Calculated properties

WMoCr$_{2}$C$_{2}$ (space group Pm); PBEsol; V/N: 11.0 Å³ per atom
C$_{9}$H$_{5}$N (space group P-1), at 0.5 GPa; RS-DDH; theoretical lowest direct bandgap: 5.141 eV
CaO$_{2}$ (space group I4/mmm); DD-RSH-CAM; theoretical electronic band gap: 7.28 eV
Fe$_{2}$Si (space group P-3m1), -1.6% uniaxial strain along [0001]; LDA; strain energy: 3.530 meV/atom; uniaxial stress (tension positive): -7.312 GPa
KBaP (space group F-43m), -1.2% biaxial strain in the (110) plane; PBEsol; m$_{e}$*: 0.26 m₀
HfOBr$_{2}$ (space group R3m), at 0.5 GPa; HSE06+D3; V/N: 20.3 Å³ per atom
CeYCu$_{4}$In$_{2}$ (space group P4/mmm); PBEsol (remark: doubtful); DOS near E$_{F}$ (about ±0.2 eV): 0.963 states/eV per atom; spin polarization ratio near the Fermi energy: 43.08 %; largest local spin magnetic moment μ$_{spin}$: 0.304 μ_B
HfZrCo2Au2Zn2 (space group P-4m2); HISS; theoretical electronic band gap: 0.00 eV
BaSrZrTiO6 (space group F-43m), +1.5% uniaxial strain along [001]; rigid-ion Morse (force field); V/N: 13.5 Å³ per atom
LaIrSn$_{2}$ (space group Cmcm); PBEsol; V/N: 24.5 Å³ per atom
VCo (space group Pm-3m), +1.5% uniaxial strain along [111]; LDA; DOS near E$_{F}$ (about ±0.2 eV): 1.471 states/eV per atom; average band velocity magnitude at E$_{F}$: 2.423 10⁵ m/s; spin polarization ratio near the Fermi energy: 29.94 %; largest local spin magnetic moment μ$_{spin}$: 1.063 μ_B; magnetocrystalline anisotropy energy (MAE, easy axis positive): -0.001 meV/atom; K$_{u}$: -0.013 MJ/m³
Cd$_{2}$SnSe$_{3}$S (space group Cm); PBEsol; V/N: 28.0 Å³ per atom
NiCl$_{3}$ (space group R-3c); PBEsol; net magnetic moment μ: 0.19 μ_B/atom
Sr2YRuO6 (space group C2/m); PBEsol; largest local spin magnetic moment μ$_{spin}$: 1.934 μ_B [experiment: Sr2YRuO6 (P21/c): ordered moment = 1.85 μB (powder, for Ru, 4.2 K, neutron diffraction)]
CI$_{2}$Se$_{4}$ (space group Pna2$_{1}$); HISS; m$_{e}$*: 0.50 m₀
YCr$_{2}$Si$_{2}$ (space group I4/mmm); r2SCAN; unit cell dimension a: 3.983 angstrom; unit-cell edge length c: 10.71 angstrom; theoretical density: 4.870 g/cm³; average nearest-neighbor distance: 2.558 angstrom
ZnAl2O4 spinel (space group Fd-3m), -1% uniaxial strain along [110]; r2SCAN; strain energy: 0.931 meV/atom; uniaxial stress (tension positive): -2.976 GPa
CuN$_{3}$ (space group I4$_{1}$/amd), at 4 GPa; MS2; theoretical lowest direct bandgap: 0.909 eV [experiment: CuN3 (I41/a) at ambient pressure: band gap = 4.17 eV]
WRu$_{3}$CoSi$_{5}$ (space group P4mm), -1.2% biaxial strain in the (001) plane; HSE06; DOS near E$_{F}$ (about ±0.2 eV): 0.368 states/eV per atom; strain energy: 6.199 meV/atom; mean in-plane normal stress in the tension-positive convention: -6.803 GPa
Hf$_{4}$TeSe$_{3}$ (space group C2), -0.8% biaxial strain in the (010) plane; r2SCAN; unit cell dimension a: 5.062 angstrom; b lattice parameter: 12.59 angstrom; unit-cell edge length c: 5.061 angstrom; theoretical density: 11.10 g/cm³; average nearest-neighbor distance: 2.715 angstrom; distance from selenium to the closest atom in its first coordination shell: 2.690 angstrom
Ta$_{2}$Se$_{8}$ICl (space group P1), on the lattice of Ta2Te8ICl; rev-vdW-DF2; average nearest-neighbor distance: 2.593 angstrom; first-shell ⟨d⟩ at the Se site: 2.663 angstrom
As2Sb2Te3 (space group R-3m); r2SCAN+rVV10 (remark: doubtful); DOS near E$_{F}$ (about ±0.2 eV): 0.122 states/eV per atom
CoNi$_{3}$S$_{4}$ (space group P-43m); SOGGA; E$_{f}$: -0.42 eV atom⁻¹
GaBNSb (space group P3m1); rev-vdW-DF2; V/N: 15.6 Å³ per atom